DFT results

With SOGGA, we obtain for a neutral P vacancy defect (VP) in tetragonal ThP2S6 (space group P42/m, #84) (36-atom cell) (remark: doubtful) a computed widest gap near the Fermi level of 1.079 eV. Calculations on a neutral I vacancy (site 1 of 3) in Rb4KI5 (space group Immm) (30-atom cell) with DFT-HSE06 yield a computed widest gap near the Fermi level of 3.809 eV, a computed gap between filled and empty levels of 0.362 eV, a net spin moment of the cell of 1 μB and a largest spin moment on one atom of 0.025 μB. Calculations on a K-on-Na substitution (KNa) in monoclinic sodium aurate (space group P21/m, #11) (1 in 8) with DFT-PBEsol yield a computed widest gap near the Fermi level of 1.044 eV and a computed gap between filled and empty levels of 1.044 eV. With DFT-HSE06, we obtain for Rh substituting for Zn in orthorhombic ZnSiN2 (space group Pna21) (1 in 8) a computed widest gap near the Fermi level of 2.321 eV, a computed gap between filled and empty levels of 2.321 eV, a net spin moment of the cell of 3 μB and a largest spin moment on one atom of 1.876 μB. With r2SCAN+D3(BJ), we obtain for trigonal HfSnS3Se (space group P3m1, #156) a computed widest gap near the Fermi level of 0.803 eV and a computed gap between filled and empty levels of 0.803 eV. Calculations on cubic K2LiAlH6 (space group Fm-3m, #225) with r2SCAN0 yield a computed widest gap near the Fermi level of 4.668 eV and a computed gap between filled and empty levels of 4.668 eV. With DFT-HSE06, we obtain for a Se-on-S substitution (SeS) in rhombohedral NaScS2 (space group R-3m, #166) (1 in 14) a computed widest gap near the Fermi level of 2.688 eV and a computed gap between filled and empty levels of 2.688 eV. With DFT-PBEsol, we obtain for a neutral Ca vacancy in Ca2NH (space group R-3m) (28-atom cell) a computed widest gap near the Fermi level of 1.945 eV and a computed gap between filled and empty levels of 0.205 eV. With TPSSh, we obtain for Cu substituting for Zn (site 1 of 2) in CaZn2TeO6 (space group R3) (1 in 8) a computed widest gap near the Fermi level of 2.252 eV, a computed gap between filled and empty levels of 2.252 eV, a net spin moment of the cell of 1 μB and a largest spin moment on one atom of 0.684 μB. With DFT-HSE06, we obtain for a Cl-on-O substitution (ClO) in melilite-type Sr2MnGe2OS6 (1 in 4) (remark: not the ground state) a computed widest gap near the Fermi level of 2.252 eV, a computed gap between filled and empty levels of 0.711 eV, a net spin moment of the cell of 19 μB and a largest spin moment on one atom of 4.426 μB. Measurements on undoped Sr2MnGe2OS6 (P-421m) find a band gap of 3.51 eV (optical). With SCAN+rVV10, we obtain for a Pb-on-Sb substitution (PbSb) (site 2 of 2) in orthorhombic Ba3Sb2O (space group Pbam, #55) (1 in 16) a computed widest gap near the Fermi level of 0.242 eV and a computed gap between filled and empty levels of 0.000 eV. Calculations on a Cd-on-Na substitution (CdNa) in tetragonal NaMgSb (space group P4/nmm, #129) (12.5% Cd) with DFT-HSE06 yield a computed widest gap near the Fermi level of 0.252 eV and a computed gap between filled and empty levels of 0.000 eV. Calculations on neutral Cd on the Zn site (CdZn) in monoclinic Mg4CdZnO6 (space group C2/m, #12) (48-atom cell) with DFT-HSE06 yield a computed widest gap near the Fermi level of 4.132 eV and a computed gap between filled and empty levels of 4.132 eV. With DFT-HSE06, we obtain for Sc3GaAl4N8 (space group Cm) a computed widest gap near the Fermi level of 4.401 eV and a computed gap between filled and empty levels of 4.401 eV. With rVV10, we obtain for monoclinic ordered PbS0.4Se0.2Te0.4 (space group C2, #5) a computed widest gap near the Fermi level of 0.360 eV and a computed gap between filled and empty levels of 0.360 eV. With GW (G₀W₀@r2SCAN), we obtain for a Bi-on-As substitution (BiAs) in hexagonal CaGa2As2 (space group P63/mmc, #194) (3.57% Bi) a computed widest gap near the Fermi level of 0.592 eV and a computed gap between filled and empty levels of 0.592 eV. Calculations on Si substituting for B (site 2 of 2) in Al2B3N5 (space group I-4m2) (16.7% Si) with DFT (LDA) yield a computed widest gap near the Fermi level of 2.590 eV and a computed gap between filled and empty levels of 0.000 eV. Calculations on a neutral Ga vacancy defect (VGa) (site 3 of 5) in trigonal ordered In0.375Ga0.625Se (space group P3m1, #156) (64-atom cell) with SCAN+rVV10 (remark: doubtful: the moment doesn't fit the electron count, so bands are partly filled on this k-mesh) yield a computed widest gap near the Fermi level of 0.556 eV and a computed gap between filled and empty levels of 0.000 eV. Calculations on a neutral Te vacancy defect (VTe) in orthorhombic Cd3Se2Te (space group Fdd2, #43) (24-atom cell) with DFT-r2SCAN yield a computed widest gap near the Fermi level of 1.217 eV and a computed gap between filled and empty levels of 1.217 eV. Calculations on a neutral Te vacancy (4-fold site) in Cs2Te3 (space group Immm) (35-atom cell) with DD-r2SCANH (remark: doubtful: a hybrid seldom loses a moment, so this one has probably kept a false state from its start) yield a computed widest gap near the Fermi level of 1.728 eV, a net spin moment of the cell of 0.000 μB and a largest spin moment on one atom of 0.060 μB. Calculations on Pd2S3 (space group Pmmn) with HSE06+D3(BJ) yield a computed widest gap near the Fermi level of 1.074 eV and a computed gap between filled and empty levels of 1.074 eV. With DD-r2SCANH, we obtain for a vanadium-on-Hf substitution in monoclinic Ba2HfTe4 (space group P21/m, #11) (1 in 4) (remark: doubtful) a computed widest gap near the Fermi level of 1.822 eV. With r2SCAN50, we obtain for Ge substituting for Bi in FrRb2Au3Bi2 (space group R-3m) (1 in 8) (remark: doubtful: the step to a band edge, which was taken from another method's bands, may not hold here) a computed widest gap near the Fermi level of 2.361 eV and a computed gap between filled and empty levels of 2.361 eV. With HISS, we obtain for orthorhombic cesium tetrachloroaluminate (space group Pnma, #62) a computed widest gap near the Fermi level of 7.636 eV and a computed gap between filled and empty levels of 7.636 eV.